rhodium germanide in Pm-3m | DFT-PBE | a-axis lattice constant: 3.078 angstrom | ρ_calc: 9.993 g/cm3 | mean nearest-neighbour distance: 2.666 angstrom | shortest Rh nearest-neighbor distance: 2.666 angstrom [experimental value: RhGe (orthorhombic, Pnma): density 9.7 g/cm³]
TiWN2 in P-6m2, P-6m2 order with 25% unlike pairs | DFT-r2SCAN | a-axis lattice constant: 2.862 angstrom | c-axis lattice parameter: 16.86 angstrom | ρ_calc: 10.82 g/cm3 | mean nearest-neighbour distance: 2.152 angstrom
Ti2Ni2GeSi in P21/m, +1% biaxial strain in the (010) plane | DFT-r2SCAN | a-axis lattice constant: 6.245 angstrom | b-axis length: 3.646 angstrom | c-axis lattice parameter: 7.114 angstrom | ρ_calc: 6.435 g/cm3 | mean nearest-neighbour distance: 2.412 angstrom | min. Ni–1NN distance: 2.286 angstrom
Cd4Te3Se in P-43m, +1% biaxial strain in the (111) plane | DFT-PBE | a-axis lattice constant: 6.542 angstrom | ρ_calc: 5.407 g/cm3 | mean nearest-neighbour distance: 2.781 angstrom | min. Se–1NN distance: 2.731 angstrom | largest Se–ligand distance in the first coordination shell: 2.740 angstrom | strain along the (111) plane normal: -0.784 %
Ag2AlGaSe4 in I-4 | DFT-PBE | a-axis lattice constant: 6.039 angstrom | c-axis lattice parameter: 11.19 angstrom | ρ_calc: 5.115 g/cm3 | mean nearest-neighbour distance: 2.492 angstrom
MnFeC2O6 in R-3 | DFT-PBE | a-axis lattice constant: 4.766 angstrom | c-axis lattice parameter: 15.56 angstrom | ρ_calc: 3.757 g/cm3 | mean nearest-neighbour distance: 1.476 angstrom
GaAl2PAs2 in I-4m2, at 2 GPa | DFT-r2SCAN | a-axis lattice constant: 3.936 angstrom | c-axis lattice parameter: 16.66 angstrom | ρ_calc: 3.918 g/cm3 | mean nearest-neighbour distance: 2.400 angstrom | average of the 4 shortest interatomic distances from the Ga site: 2.426 angstrom
PdTi2GeSi2 in P4mm, at 4 GPa | DFT-PBEsol | a-axis lattice constant: 3.328 angstrom | c-axis lattice parameter: 15.70 angstrom | ρ_calc: 6.323 g/cm3 | mean nearest-neighbour distance: 2.582 angstrom | average of the 10 shortest interatomic distances from the Ti site: 2.679 angstrom
YIn2N3 in Immm, -0.8% biaxial strain in the (001) plane | DFT-PBE | a-axis lattice constant: 3.349 angstrom | b-axis length: 4.809 angstrom | c-axis lattice parameter: 9.981 angstrom | ρ_calc: 7.448 g/cm3 | mean nearest-neighbour distance: 2.341 angstrom | min. N–1NN distance: 2.321 angstrom
Ga2Al3As4Sb in R3m | DFT-PBE | a-axis lattice constant: 4.125 angstrom | c-axis lattice parameter: 50.57 angstrom | ρ_calc: 4.292 g/cm3 | mean nearest-neighbour distance: 2.502 angstrom
FePTe3, sheet | DFT (LDA) | a-axis lattice constant: 6.551 angstrom | mean nearest-neighbour distance: 2.438 angstrom | thickness d from the bottommost to the topmost atom: 2.949 angstrom | min. P–1NN distance: 2.148 angstrom | largest P–ligand distance in the first coordination shell: 2.148 angstrom
Ba2ZrSnO6 in P4/mmm, +3% uniaxial strain along [001] | DFT-PBEsol | a-axis lattice constant: 4.139 angstrom | c-axis lattice parameter: 8.508 angstrom | ρ_calc: 6.614 g/cm3 | mean nearest-neighbour distance: 2.249 angstrom | min. Zr–1NN distance: 2.070 angstrom | largest Zr–ligand distance in the first coordination shell: 2.144 angstrom
TaNbV2O10 in Pm | DFT-PBE | a-axis lattice constant: 4.023 angstrom | b-axis length: 3.733 angstrom | c-axis lattice parameter: 12.45 angstrom | ρ_calc: 4.756 g/cm3 | mean nearest-neighbour distance: 1.788 angstrom | β (conventional cell): 90.23 degrees
rhombohedral BiAlO3 in R3c, -1% biaxial strain in the (0001) plane | DFT-PBEsol | a-axis lattice constant: 5.321 angstrom | c-axis lattice parameter: 13.36 angstrom | ρ_calc: 8.638 g/cm3 | mean nearest-neighbour distance: 1.967 angstrom | min. Al–1NN distance: 1.876 angstrom | largest Al–ligand distance in the first coordination shell: 1.958 angstrom [experimental value: unstrained BiAlO3 (perovskite, R3c): density 8.201 g/cm³ (from unit-cell volume); unstrained BiAlO3 (trigonal, R3c): a = 5.375, c = 13.393 Å]
KBe2BO3F2 in R-3c | DFT-PBEsol | a-axis lattice constant: 4.432 angstrom | c-axis lattice parameter: 37.60 angstrom | ρ_calc: 2.398 g/cm3 | mean nearest-neighbour distance: 1.598 angstrom | shortest Be nearest-neighbor distance: 1.531 angstrom [experimental value: a = 4.42, c = 37.487 Å (291 K, diffraction); KBe2BO3F2 (R32): density 2.4 g/cm³ (single crystal)]
InGaAl2S5O in P1, +3% biaxial strain in the (001) plane | DFT-PBEsol | a-axis lattice constant: 7.524 angstrom | b-axis length: 7.990 angstrom | c-axis lattice parameter: 7.846 angstrom | ρ_calc: 3.520 g/cm3 | mean nearest-neighbour distance: 2.167 angstrom | min. In–1NN distance: 2.087 angstrom
SnGe2Si2 in R3m | DFT-PBE | a-axis lattice constant: 4.073 angstrom | c-axis lattice parameter: 51.13 angstrom | ρ_calc: 4.342 g/cm3 | mean nearest-neighbour distance: 2.480 angstrom | min. Sn–1NN distance: 2.607 angstrom | largest Sn–ligand distance in the first coordination shell: 2.750 angstrom
Sn5Ge in Cm, +2.4% biaxial strain in the (010) plane | DFT-PBEsol | a-axis lattice constant: 24.04 angstrom | b-axis length: 4.647 angstrom | c-axis lattice parameter: 7.733 angstrom | ρ_calc: 5.482 g/cm3 | mean nearest-neighbour distance: 2.750 angstrom | min. Ge–1NN distance: 2.680 angstrom
kieserite-type MgH2SeO5 in C2/c, -3% uniaxial strain along [010] | DFT-PBE | a-axis lattice constant: 7.081 angstrom | b-axis length: 8.053 angstrom | c-axis lattice parameter: 7.806 angstrom | ρ_calc: 3.073 g/cm3 | mean nearest-neighbour distance: 1.487 angstrom | min. Se–1NN distance: 1.657 angstrom
YIn2Al2N5 in Cm, +2% uniaxial strain along [010] | DFT-PBE | a-axis lattice constant: 11.40 angstrom | b-axis length: 3.466 angstrom | c-axis lattice parameter: 8.393 angstrom | ρ_calc: 5.201 g/cm3 | mean nearest-neighbour distance: 2.001 angstrom | min. Al–1NN distance: 1.897 angstrom
In5GaPAs5 in P3m1, -0.75% biaxial strain in the (0001) plane | DFT-PBEsol | a-axis lattice constant: 4.201 angstrom | c-axis lattice parameter: 20.86 angstrom | ρ_calc: 5.464 g/cm3 | mean nearest-neighbour distance: 2.559 angstrom | min. P–1NN distance: 2.542 angstrom | largest P–ligand distance in the first coordination shell: 2.564 angstrom
CsCl-type LiMg | DFT-PBE | a-axis lattice constant: 3.432 angstrom | ρ_calc: 1.283 g/cm3 | mean nearest-neighbour distance: 2.973 angstrom | min. Mg–1NN distance: 2.973 angstrom | largest Mg–ligand distance in the first coordination shell: 2.973 angstrom
In3NPAs in Imm2 | DFT-PBEsol | a-axis lattice constant: 4.010 angstrom | b-axis length: 4.014 angstrom | c-axis lattice parameter: 16.74 angstrom | ρ_calc: 5.724 g/cm3 | mean nearest-neighbour distance: 2.398 angstrom | min. As–1NN distance: 2.578 angstrom
Li2TaNbS6 in P4/m, at 6 GPa | DFT-PBE | a-axis lattice constant: 6.247 angstrom | c-axis lattice parameter: 4.737 angstrom | ρ_calc: 4.313 g/cm3 | mean nearest-neighbour distance: 2.444 angstrom | average of the 2 shortest interatomic distances from the S site: 2.390 angstrom